First-principles data

Calculations on CdSO4 (Cmcm) with DFT-r2SCAN yield a cell volume per atom of 13.2 Å^3/atom. Experimentally, CdSO4 (Pmn21) has a volume of 12.12 Å³/atom (diffraction). Calculations on CsCl-type thallium(I) bromide with r²SCAN+rVV10 yield a cell volume per atom of 30.7 Å^3/atom. As measured, it has a volume of 31.52 Å³/atom (diffraction). Calculations on SrRu2Ge2 (I4/mmm) with DFT-r2SCAN yield a cell volume per atom of 19.3 Å^3/atom. With DFT-r2SCAN, we obtain for Ba2Ru2HgAs2 (I4/mmm) a cell volume per atom of 25.5 Å^3/atom. Calculations on Lu3SbS6 (C2/c) with r²SCAN+rVV10 yield a cell volume per atom of 24.4 Å^3/atom. Calculations on Ba₅Pd₄As₄ (Immm) with DFT-r2SCAN yield a cell volume per atom of 27.9 Å^3/atom. With r²SCAN+rVV10, we obtain for Ca2PdH4 (I4/mmm) a cell volume per atom of 12.2 Å^3/atom. With DFT-r2SCAN, we obtain for LiCuNb2S4 (R-3m) a cell volume per atom of 16.9 Å^3/atom. Calculations on OsRh₃ (R-3m) with DFT-PBE yield a cell volume per atom of 14.1 Å^3/atom. With r²SCAN+rVV10, we obtain for CaPd₂Ge₂ (I4/mmm) a cell volume per atom of 18.5 Å^3/atom. With r²SCAN+U, we obtain for orthorhombic lithium manganese(III) oxide a cell volume per atom of 9.2 Å^3/atom. Experimentally, it has a volume of 9.23 Å³/atom (diffraction). Calculations on Ba₂Pt₂H (P-6m2) with DFT-r2SCAN yield a cell volume per atom of 27.0 Å^3/atom.